With r²SCAN+D3, we obtain for O7Sn2Ta2 (Fd-3m, No. 227) a formation energy from the elements of -2.38 eV/atom. With PBE0, we obtain for orthorhombic FeGdO3 an a-axis length of 5.609 angstrom, a unit-cell edge length b of 7.665 angstrom and a unit-cell edge length c of 5.343 angstrom. In the lab, it shows a = 5.346, b = 5.6, c = 7.662 Å (orthorhombic perovskite, 293 K, Pbnm setting, powder XRD, on the paper's own axes). Calculations on C2MgNa2O6 (R-3, No. 148) with revTPSS yield an a-axis length of 4.969 angstrom and a unit-cell edge length c of 16.414 angstrom. As measured, C2MgNa2O6 (R-3) has a = 4.96, c = 16.53 Å. With MS2, we obtain for cubic Br6Rb2Sn an a-axis length of 10.797 angstrom. Experiment gives Br6Rb2Sn (Fm-3m) a = 10.6 Å (J1_1 (K2PtCl6 type), diffraction). With QSGW, we obtain for Hg3AsS4Br (P63mc) (on the r2SCAN structure) a calculated bandgap of 3.03 eV. Experiment gives it a band gap of 2.43 eV (optical absorption). Calculations on orthorhombic BaI2 with RPBE (remark: it relaxed far from the starting structure) yield a formation energy from the elements of -1.79 eV/atom. As measured, it has a formation enthalpy of -605 kJ/mol (PbCl2 type). Calculations on NaV2O5 (Pmmn) with r²SCAN+rVV10 yield a cell volume per atom of 11.8 Å³/atom. Experimentally, NaV2O5 (Pmmn) has a volume of 12.12 Å³/atom (diffraction). Calculations on cubic F2Hg with BEEF-vdW yield a cell volume per atom of 15.4 Å³/atom. Measurements on it find a volume of 14.17 Å³/atom (diffraction). Calculations on Fe3P (I-4, No. 82) with PBE yield an a-axis length of 9.044 angstrom and a unit-cell edge length c of 4.373 angstrom. In experiments on it, a = 9.107, c = 4.46 Å (tetragonal). Calculations on Ni31Si12 (P321, No. 150) with revPBE+D3 yield a formation energy from the elements of -0.60 eV/atom. When it is measured, the formation enthalpy is -1850 kJ/mol. Calculations on monoclinic O4WZn (on the r2SCAN structure) with HISS yield a calculated smallest direct gap of 5.20 eV. With vdW-DF2, we obtain for alpha-O8W2Zr a K_0 of 85 GPa. In experiments on it, the bulk modulus is 72.5 GPa (cubic). Calculations on 3C-CSi (F-43m, No. 216) with optB88-vdW yield a longitudinal velocity of sound of 12.1 km s⁻¹, a transverse sound velocity v_t of 7.74 km s⁻¹ and a Debye temperature of 1146 K. In the lab, it shows a longitudinal speed of sound of 11.2 km/s (cubic) and a Debye temperature of 1200 K (3C, 300 K). In the lab, CSi (phase not stated) shows a transverse speed of sound of 7.3 km/s. With HSEsol, we obtain for GeLi2O3 (Cmc21, No. 36) a calculated bandgap of 5.73 eV. Experimentally, GeLi2O3 (Cmc21) has an optical gap of 6.0 eV. With HSEsol, we obtain for ZrSiS (P4/nmm) a cell volume per atom of 16.5 Å³/atom. In experiments on ZrSiS (P4/nmm), the volume is 16.86 Å³/atom (diffraction). Calculations on CCsNS (Pnma, No. 62) with vdW-DF3-opt2 yield a longitudinal velocity of sound of 2.75 km s⁻¹, a transverse sound velocity v_t of 1.35 km s⁻¹ and a Debye temperature of 148 K. Measurements on CCsNS (Pnma) find a Debye temperature of 132 K (from elastic constants, from room-temperature ultrasonic elastic constants). With r²SCAN+rVV10, we obtain for Al2Co3O12Si3 garnet an energy required to separate the solid into free neutral atoms of 6.12 eV/atom. With BLYP, we obtain for LiO8V3 (P21/m, No. 11) (remark: without LO-TO splitting) a highest-frequency Γ mode without LO–TO splitting of 1007 1/cm. Calculations on vacancy-ordered double perovskite Cs2I6Te with vdW-DF2 yield a formation energy from the elements of -0.87 eV/atom. With rVV10, we obtain for Heusler Rh2MnSn (Fm-3m) a cell volume per atom of 15.8 Å³/atom. Experiment gives it a volume of 15.27 Å³/atom (diffraction). Calculations on EuGeKS4 (P21, No. 4) with PBE yield an a-axis length of 6.741 angstrom, a unit-cell edge length b of 6.735 angstrom, a unit-cell edge length c of 8.822 angstrom and an angle between the a and c axes of 107.13 degrees. With r²SCAN+D4, we obtain for CaMgO6Si2 diopside a second-order elastic constant C33 of 285 GPa, a second-order elastic constant C44 of 84.4 GPa and a second-order elastic constant C66 of 80.0 GPa. With RPBE, we obtain for L12 IrMn3 (Pm-3m, No. 221) a cell volume per atom of 13.0 Å³/atom. Calculations on CsTe3TmZn (Cmcm, No. 63) (on the r2SCAN+rVV10 structure) with r²SCANh (remark: 4f levels left out) yield a calculated bandgap of 2.24 eV. Calculations on cubic double perovskite Ba2O6WZn with HSEsol yield a calculated bandgap of 4.54 eV. Calculations on tetragonal BiOCl (P4/nmm) with r²SCAN yield a cell volume per atom of 19.2 Å³/atom. When BiOCl (P4/nmm) is measured, the volume is 18.59 Å³/atom (diffraction). Calculations on Ba3GeS5 (Pnma) with r²SCAN yield a formation energy from the elements of -1.88 eV/atom. With r²SCAN+D3, we obtain for Heusler Ni2MnSn (Fm-3m) a Ni spin moment of 0.29 Bohr magnetons and a Mn spin moment of 3.81 Bohr magnetons. Calculations on CdS4Tm2 thiospinel with HSEsol (remark: 4f levels left out) yield a calculated bandgap of 1.99 eV. In the lab, it shows an optical gap of 2.4 eV (spinel, approximate, optical absorption). With vdW-DF3-opt2, we obtain for perovskite KNiF3 (Pm-3m) a cell volume per atom of 12.8 Å³/atom. With BLYP, we obtain for rocksalt OV (remark: in its own antiferromagnetic order) a net magnetization of 0.00 μB per atom. With revPBE, we obtain for PdZr (Cmcm, No. 63) a cell volume per atom of 19.6 Å³/atom.